DFT results

| formula | symmetry | system | theory | result | measured |
|---|---|---|---|---|---|
| LaZn2Ga2 | I4/mmm | compare: mixture | RPBE | V0 (RPBE) 20.62 Å^3/atom; RPBE formation energy -0.506 eV atom⁻¹ | - |
| cubic Na2LiAlH6 (sodium lithium aluminum hydride) | Fm-3m | compare: elements | RPBE | V0 (RPBE) 10.41 Å^3/atom; RPBE formation energy -0.163 eV atom⁻¹ | - |
| TlBCl4 | P-1 | compare: structure | RPBE | V0 (RPBE) 43.20 Å^3/atom; RPBE formation energy -1.031 eV atom⁻¹ | - |
| orthorhombic ThIrGe (thorium iridium germanide) | Pnma | compare: mixture | RPBE | V0 (RPBE) 21.07 Å^3/atom; RPBE formation energy -0.890 eV atom⁻¹ | - |
| hexagonal NaC6 (sodium carbide) | P63/mmc | compare: mixture | RPBE | V0 (RPBE) 11.12 Å^3/atom; RPBE formation energy 0.062 eV atom⁻¹ | - |
| NaTiO(BO3) | P-6c2 | compare: mixture | RPBE | V0 (RPBE) 12.41 Å^3/atom; RPBE formation energy -2.442 eV atom⁻¹ | - |
| quartz-type BPO4 | P3121 | compare: structure | RPBE | V0 (RPBE) 10.37 Å^3/atom; RPBE formation energy -2.070 eV atom⁻¹ | volume = 9.48 Å³/atom (diffraction) |
| HP-Bi2O3 | P31c | compare: structure | RPBE | V0 (RPBE) 19.31 Å^3/atom; RPBE formation energy -1.019 eV atom⁻¹ | Bi2O3 (P-421c): volume = 16.91 Å³/atom (diffraction); Bi2O3 (P21/c): formation enthalpy = -573.9 kJ/mol, or -1.19 eV/atom |
| Cs3MoO3 | R-3 | compare: mixture | RPBE | V0 (RPBE) 31.69 Å^3/atom; RPBE formation energy -1.387 eV atom⁻¹ | - |
| tetragonal U2ONS2 | P-4m2 | compare: mixture | RPBE | V0 (RPBE) 16.34 Å^3/atom; RPBE formation energy -1.776 eV atom⁻¹; maximum local magnetic moment (RPBE) 1.33 μ_B | - |
| barite-type potassium chlorate(VII) | - | compare: mixture | RPBE | V0 (RPBE) 18.57 Å^3/atom; RPBE formation energy -0.500 eV atom⁻¹ | volume = 14.80 Å³/atom (120 K, diffraction), formation enthalpy = -432.8 kJ/mol (298.15 K) |
| trigonal Ti3Pt3ZnSb2 (titanium platinum zinc antimonide) | P3m1 | compare: mixture | RPBE | V0 (RPBE) 20.01 Å^3/atom; RPBE formation energy -0.695 eV atom⁻¹ | - |